We ran r2SCAN+rVV10 on CaTiO₃ (space group P4mm) (remark: doubtful: it relaxed to a cell whose proportions differ from the given one's by over 8%) and found that its volume is 11.6 Å^3/atom. When CaTiO3 (Pnma) is measured, the volume is 11.17 Å³/atom (298 K, diffraction). We ran DFT-PBE on PtNi₃Si₂ (space group P-3m1) and found that its formation enthalpy is -0.51 eV atom⁻¹. When ZnSnO₂ (space group Pm) ((001)-plane biaxial strain: -0.75%) is calculated with DFT-PBE, the energy relative to the unstrained structure is 0.519 meV/atom and the direction-averaged in-plane stress σip (positive for tension) is -0.581 GPa. When TaNbCo₆ (space group P4/mmm) (strained +0.75% in shear between [110] and [001]) is calculated with DFT-PBE, the average distance from each atom to its closest neighbor is 2.560 Å, the min. Co–1NN distance is 2.559 Å and the d_max from Co to its first coordination shell is 2.576 Å. We ran DFT-PBEsol on a two-dimensional structure of MoSe₂ (-0.5% equibiaxial in-plane strain) and found that its energy relative to the unstrained structure is 0.738 meV/atom and its average in-plane stress σ2D (+ tensile, − compressive) is -0.733 N/m. We ran DFT-PBEsol on Hf₃TiC₄ (space group Pm-3m) and found that its isotropic Poisson ratio (VRH) is 0.201, its longitudinal wave velocity of the polycrystalline aggregate is 6.735 km/s, its S-wave velocity of the polycrystalline material is 4.120 km/s and its θD from the mean sound velocity is 596.4 K. When YSc3Al3N7 (space group R3m) is calculated with DFT (LDA) (remark: doubtful: the gap is so narrow that the bands may be crossed or inverted), the calculated band gap Eg is 0.09 eV. When MnCoPt (space group I4mm) ((100)-plane biaxial strain: +0.5%) is calculated with DFT-PBEsol, the DOS within ~0.4 eV of EF is 1.189 states/eV per atom, the largest atomic spin magnetic moment is 2.864 Bohr magnetons, the energy relative to the unstrained structure is -0.123 meV/atom and the direction-averaged in-plane stress σip (positive for tension) is -0.117 GPa.